Computed values

According to LDA, InCuSn (I4/mmm) has a density of states N(E) averaged over approximately E_F ± 0.2 eV of 0.358 states/eV per atom.

At the MACE-MPA-0 (machine-learned potential) level, TaYTe4 (P-6m2) (P = 1.5 GPa) shows an average volume per atom of 30 A^3/atom.

At the PBEsol level, Ga4Mn (Im-3m) (+3.6% biaxial (001) strain at constant perpendicular cell length) (remark: doubtful) shows a density of states N(E) averaged over approximately E_F ± 0.4 eV of 0.369 states/eV per atom and a ΔE vs. the undeformed cell of 29.15 meV/atom.

At the AM05 level, zinc blende SnGe shows a Voigt–Reuss–Hill shear modulus of 30.66 GPa, a Young's modulus (Voigt–Reuss–Hill average) of 76.55 GPa, a single-crystal elastic constant C11 of 80.57 GPa, a single-crystal elastic constant C12 of 35.81 GPa and a single-crystal elastic constant C44 of 37.85 GPa.

At the PBEsol level, SnIn6AlZr10 (P-31m) shows a formation enthalpy of -0.4 eV/atom.

At the GFN1-xTB (tight binding) level, MoW2TiS8 (P3m1) (uniaxial strain ∥ [11-20]: +1.5%) shows an average volume per atom of 17 A^3/atom.

At the r2SCAN+rVV10 level, Nb2Mo2Se5Te3 (Pm) (-0.8% uniaxial strain along [001]) shows an average volume per atom of 23 A^3/atom.

At the PBEsol level, Sc2AlBiO6 (R3) (+1% biaxial strain in the (0001) plane) shows a cell parameter a of 5.438 Å, a lattice parameter c of 13.59 Å, a ρ of 6.038 g/cm3, a ⟨d_NN⟩ of 2.018 Å, a shortest Bi–X distance (X in the first shell) of 2.321 Å and a maximum first-shell Bi–neighbour separation r_max of 2.470 Å.

According to rigid-ion Morse (force field), Sn2GeSiO8 (Pm) (+0.5% (001) biaxial strain) has an average volume per atom of 10 A^3/atom.

According to r2SCAN+D3(BJ), zinc blende AlP (ε = -4.5% along [110], all other strain components zero) (remark: without LO-TO splitting) has a highest phonon wavenumber at q = 0 (without LO–TO splitting) of 473 cm-1. Experimentally, unstrained AlP (F-43m) has a zone-centre TO phonon of 54.6 meV, or 440 cm⁻¹ (300 K).

According to PET-OMat-S+D3(BJ) (machine-learned potential), Sb2Se2Te (R3m) (-1% (0001) biaxial strain) has a lowest zone-center optical phonon frequency (negative if imaginary) of 49.07 cm-1.

At the PBE level, GaSc4In2N7 (Imm2) shows a ρ of 5.820 g/cm3, a ⟨d_NN⟩ of 2.234 Å, a cell parameter a of 3.217 Å, a b-axis length of 4.587 Å, a lattice parameter c of 22.32 Å and a ⟨d⟩ from the Ga site to its 6 NNs of 2.235 Å.

At the SevenNet-0 (machine-learned potential) level, Sn2GeSi4 (R3m) shows a K_0 of 59 GPa.

At the PBEsol level, CrLaO3 (R-3c) (uniaxial strain ∥ [0001]: +1.5%) shows a cell parameter a of 5.454 Å, a lattice parameter c of 13.32 Å, a ρ of 6.938 g/cm3, a ⟨d_NN⟩ of 2.044 Å, a shortest La–X distance (X in the first shell) of 2.414 Å and a maximum first-shell La–neighbour separation r_max of 2.739 Å. In the lab, unstrained CrLaO3 (Pnma) shows a density of 6770 kg/m³, or 6.77 g/cm³ (298 K, theoretical density from lattice constants). In the lab, unstrained CrLaO3 (R-3c) shows a = 5.53, c = 13.354 Å (diffraction).

At the PBEsol level, Cd2OS (P3m1) shows a calculated E_gap of 0.0 eV.

At the PBE level, AgHF2 (R-3m) shows a calculated E_gap of 1.6 eV.